{"formula": "Sr2HfSnO6", "sg": "No. 225", "xc": "LDA", "remark": "doubtful: it includes the strain energy of another functional's geometry", "formation enthalpy [eV atom⁻¹]": -3.24}
{"formula": "InGa2P3", "sg": "No. 146", "xc": "revTPSS", "remark": "doubtful: it includes the strain energy of another functional's geometry", "formation enthalpy [eV atom⁻¹]": -0.27}
{"formula": "Te2PbO6", "sg": "No. 14", "xc": "GGA-PBEsol", "remark": "doubtful", "formation enthalpy [eV atom⁻¹]": -1.01}
{"formula": "InGaO3", "sg": "No. 221", "xc": "vdW-DF-C09", "remark": "doubtful: it includes the strain energy of another functional's geometry", "formation enthalpy [eV atom⁻¹]": -1.32}
{"formula": "ordered Ge0.25Si0.75O2", "sg": "No. 12", "xc": "SevenNet-0 (machine-learned potential)", "formation enthalpy [eV atom⁻¹]": -2.38}
{"formula": "Ta3Nb3C2As4", "sg": "No. 164", "xc": "GGA-PBEsol", "formation enthalpy [eV atom⁻¹]": -0.33}
{"formula": "ReMoO6", "sg": "No. 129", "xc": "rSCAN", "remark": "doubtful: it includes the strain energy of another functional's geometry", "formation enthalpy [eV atom⁻¹]": -1.89}
{"formula": "rutile hafnium oxide", "xc": "GGA-PBE", "formation enthalpy [eV atom⁻¹]": -3.55, "experiment": "HfO2 (P21/c): formation enthalpy -1117 kJ/mol (298 K)"}
{"formula": "PtCuAl", "sg": "No. 156", "xc": "GGA-PBEsol", "formation enthalpy [eV atom⁻¹]": -0.35}
{"formula": "NbTiAl10", "sg": "No. 149", "xc": "GGA-PBE", "formation enthalpy [eV atom⁻¹]": -0.20}
{"formula": "Zn2C", "sg": "No. 58", "xc": "PET-MAD-S 1.6 (machine-learned potential)", "formation enthalpy [eV atom⁻¹]": 0.53}
{"formula": "Th2Fe17", "sg": "No. 166", "xc": "GGA-PBEsol", "formation enthalpy [eV atom⁻¹]": -0.01}
{"formula": "Ta4Co7Ag", "sg": "No. 12", "xc": "revPBE", "formation enthalpy [eV atom⁻¹]": 0.01}
{"formula": "Zn6AlSn", "sg": "No. 166", "xc": "PET-OMAD-S (machine-learned potential)", "formation enthalpy [eV atom⁻¹]": 0.11}
{"formula": "PdNi6Al", "sg": "No. 123", "xc": "revTPSS", "remark": "doubtful: it includes the strain energy of another functional's geometry", "formation enthalpy [eV atom⁻¹]": -0.18}
{"formula": "TaAl12", "sg": "No. 204", "xc": "MACE-MPA-0 (machine-learned potential)", "formation enthalpy [eV atom⁻¹]": -0.08}
{"formula": "Mn3Fe3Sn2", "sg": "No. 99", "xc": "GGA-PBE", "remark": "doubtful: it includes the strain energy of another functional's geometry", "formation enthalpy [eV atom⁻¹]": 0.21}
{"formula": "Sr2TiMnTe6", "sg": "P-3m1", "xc": "GGA-PBE", "formation enthalpy [eV atom⁻¹]": -0.84}
{"formula": "molybdenum diarsenide (MoAs2)", "sg": "No. 139", "xc": "LDA", "formation enthalpy [eV atom⁻¹]": -0.04}
{"formula": "RuCo2PtSi8", "sg": "No. 47", "xc": "MACE-MPA-0 (machine-learned potential)", "formation enthalpy [eV atom⁻¹]": -0.43}
{"formula": "lithium auride (LiAu)", "sg": "No. 166", "xc": "GGA-PBE", "formation enthalpy [eV atom⁻¹]": -0.41}
{"formula": "Li2SrTa2S7", "sg": "No. 139", "xc": "GGA-PBEsol", "formation enthalpy [eV atom⁻¹]": -1.17}
{"formula": "stannite copper manganese tin sulfide", "sg": "No. 121", "xc": "GGA-PBEsol", "formation enthalpy [eV atom⁻¹]": -0.41}
{"formula": "PbCaSn2O6", "sg": "No. 123", "xc": "SevenNet-0 (machine-learned potential)", "formation enthalpy [eV atom⁻¹]": -1.76}